Simulation summary

Q: What does PET-OMat-S (machine-learned potential) give for CsGeClI2 (Pmmm)?
A: The bulk modulus K is 18 GPa.

Task: estimate the LDA result for YSc2In2N5 (Imm2) (-2% biaxial strain in the (001) plane) (remark: doubtful).
Answer: static dielectric constant ε0 45

Q: What does HSE03 give for rock salt SrO?
A: The calculated electronic band gap is 4.5 eV.
As measured, it has a band gap of 6.0 eV (NaCl type, approximate).

Task: estimate the r2SCAN result for niobium tungsten carbide (Nb₃W₃C₅) (Cm) (+1.6% biaxial strain in the (001) plane).
Answer: lattice parameter a 5.489 Å, b-axis length 9.574 Å, c lattice constant 5.337 Å, D_calc 11.26 g/cm³, avg. NN distance rNN 2.114 Å and shortest bond length from Nb to its first coordination sphere 2.080 Å

Task: estimate the PBE result for GeSiN₂O (P2₁).
Answer: lattice parameter a 5.410 Å, b-axis length 5.027 Å, c lattice constant 5.429 Å, D_calc 3.644 g/cm³, avg. NN distance rNN 1.707 Å and β (conventional cell) 116.7 deg

Task: estimate the PBEsol result for intermetallic Fe₂PtPdNi₄ (Amm2).
Answer: total magnetic moment per atom 1.2 Bohr magnetons per atom

Q: What does PBE give for intermetallic Ti₃Ru₂Al₃ (Pmm2) (-0.8% uniaxial strain along [100])?
A: The volume per atom is 15 Å³ per atom.

Task: estimate the PBEsol result for cubic K₂TeCl₆.
Answer: volume per atom 28 Å³ per atom
In experiments on it, the volume is 28.96 Å³/atom (diffraction).

Task: estimate the PBE result for TiSn₂SiO₈ (C2/m) (remark: doubtful).
Answer: conduction-band effective mass 1.78 m_0

Q: What does PBE give for pyrochlore La2Ti2O7 (Fd-3m)?
A: The volume per atom is 13 Å³ per atom.
Experimentally, La2Ti2O7 (P21) has a volume of 12.65 Å³/atom (diffraction).

Q: What does PBE give for HfZrSi₂O₈ (C222) (remark: doubtful)?
A: The orientationally averaged effective hole mass (harmonic average) is 5.385 m_0.

Q: What does PBE+D3(BJ) give for ordered InSe₀.₅S₀.₅ (P6₃mc) (remark: without LO-TO splitting)?
A: The ω_max(Γ) is 270 cm^-1.

Task: estimate the PBE result for Sc3InN4 (R-3m) (+0.8% biaxial strain in the (0001) plane).
Answer: volume per atom 12 Å³ per atom

Task: estimate the PBEsol result for intermetallic In₁₀GaSn (C2).
Answer: calculated electronic band gap 0.0 eV

Task: estimate the rSCAN result for Al₄PAs₂Sb (Pmm2).
Answer: volume per atom 24 Å³ per atom

Task: estimate the PBEsol result for Ni6AuHg (P-6m2) (+2.25% biaxial strain in the (11-20) plane).
Answer: total magnetic moment per atom 0.3 Bohr magnetons per atom

Task: estimate the PBE result for NiAs-type TiTe.
Answer: volume per atom 21 Å³ per atom
Experiment gives it a volume of 20.34 Å³/atom (diffraction).

Q: What does PBE give for In3Ga2BN6 (P3m1) (at 5 GPa)?
A: The calculated electronic band gap is 0.2 eV.

Q: What does PBEsol give for titanium nickel silicide (Ti₇NiSi₈) (Cm) (+0.8% biaxial strain in the (100) plane)?
A: The volume per atom is 14 Å³ per atom.

Task: estimate the PET-OMat-S (machine-learned potential) result for CoPt2Cu2 (R3m) (-1.5% uniaxial strain along [11-20]).
Answer: volume per atom 13 Å³ per atom

Task: estimate the PET-OMat-S (machine-learned potential) result for lithium calcium aluminum arsenide (LiCaAlAs₂) (Pmmm) (remark: without LO-TO splitting).
Answer: ω_max(Γ) 377 cm^-1

Q: What does PBE give for zirconium sulfide (ZrS) (P6₃/mmc)?
A: The D_calc is 5.782 g/cm³, the avg. NN distance rNN is 2.642 Å, the lattice parameter a is 3.400 Å, the c lattice constant is 7.074 Å and the average of the 6 shortest interatomic distances from the S site is 2.642 Å.

Q: What does PBEsol give for BaPbHfZrO₆ (Pmmm)?
A: The volume per atom is 14 Å³ per atom.

Task: estimate the PET-OMat-S (machine-learned potential) result for HfCrSb2 (P-3m1) (-1% biaxial strain in the (0001) plane).
Answer: strain energy Es 1.050 meV per atom and mean in-plane normal stress in the tension-positive convention -0.722 GPa

Q: What does PET-OMAD-S (machine-learned potential) give for ordered Sn₀.₁₂₅Ge₀.₈₇₅ (P3m1)?
A: The ΔHf is 0.0 eV/atom.

Task: estimate the HSE06@PBE result for a two-dimensional (2D) nanosheet of W₃MoS₇Te (+1.2% biaxial strain in its plane).
Answer: calculated minimum vertical band gap 2.025 eV

Task: estimate the PBEsol result for lanthanum aluminum carbide (LaAl₃C₃) (P6₃/mmc) (at 9 GPa).
Answer: volume change -5.342 %

Q: What does PBEsol give for intermetallic K₄PtNi (R-3m) (+2% uniaxial strain along [1-100], other dimensions held)?
A: The total magnetic moment per atom is 0.0 Bohr magnetons per atom.

Task: estimate the PBEsol result for indium oxide (In₂O) (Pn-3m) (on the lattice of Hg2O).
Answer: avg. NN distance rNN 2.229 Å and average of the 2 shortest interatomic distances from the In site 2.229 Å

Q: What does r2SCAN give for potassium sodium manganese oxide (K₂Na₄MnO₅) (Cmcm)?
A: The total magnetic moment per atom is 0.2 Bohr magnetons per atom.

Q: What does PET-MAD-S 1.6 (machine-learned potential) give for In5AlAs6 (P-4m2)?
A: The bulk modulus K is 58 GPa.

Task: estimate the WC result for platinum palladium silicide (Pt₃PdSi₄) (Pm) (+3.6% shear strain between [001] and [100]).
Answer: electronic DOS in a window of about ±0.2 eV centered on the Fermi energy 0.234 states/eV per atom